First-principles data

[r2SCAN] BaMn2O3 (space group Immm): bulk modulus = 115 GPa
[HSE06] Mg3MnTe4 (space group P-4m2): calculated least direct gap = 3.34 eV, calculated band gap with spin-orbit coupling = 3.14 eV
[r2SCAN+rVV10] Ba2BiInSe5 (space group Cmc21): volume = 30.4 Å³/atom; vs observed: volume = 30.29 Å³/atom (293 K, diffraction)
[HSE06] double perovskite strontium iron tungstate: largest atomic moment = 3.48 μB, magnetisation = 0.00 T, lead of parallel spins over the best other order = -5 meV per magnetic atom; vs observed: ordered moment = 3.86 μB (for Fe, 10 K, neutron powder diffraction)
[r2SCAN] Ti3InN (space group Pm-3m): density = 6.13 g/cm³, cohesive energy = 5.22 eV/atom, states at Fermi level = 0.416 per eV per atom; vs observed: density = 6.15 g/cm³ (cubic, X-ray density)
[r2SCAN+rVV10] zincblende aluminum antimonide: energy of formation = -0.24 eV/atom; vs observed: formation enthalpy = -12.034 kcal/mol (298 K)
[r2SCAN] Er3InS6 (space group Cmc21), (110) surface (remark: 4f levels left out): ionization energy = 6.07 eV
[r2SCANh] Bi16Zr7SiO40 (space group Cm): calculated band gap with spin-orbit coupling = 2.25 eV, density = 9.08 g/cm³, energy above competing phases = 114 meV/atom
[r2SCAN] 6R-CaSi2 (space group R-3m): energy of formation = -0.43 eV/atom; vs observed: formation enthalpy = -113.4 kJ/mol (6-layer polytype, powder, 298 K, Knudsen effusion mass spectrometry and microbalance)
[r2SCAN] Pt3Te2 (space group P-3m1): volume = 23.9 Å³/atom
[r2SCAN] PdS32Ti15 (space group R3m): volume = 19.7 Å³/atom
[HSE06] Li5Nb6O18 (space group P1): calculated band gap = 4.40 eV
[r2SCAN] Cu2Au5Al (space group Pbam), (201) surface: work function = 5.03 eV
[r2SCAN] CoNi8S2Sn2 (space group I-4m2): energy of formation = -0.21 eV/atom
[r2SCAN+rVV10] Ag2HgS2Se2Sn (space group C2): density = 6.11 g/cm³, energy above competing phases = 29 meV/atom, cohesive energy = 3.04 eV/atom
[r2SCAN+rVV10] BaNi2Sb2 (space group C2/m): energy of formation = -0.61 eV/atom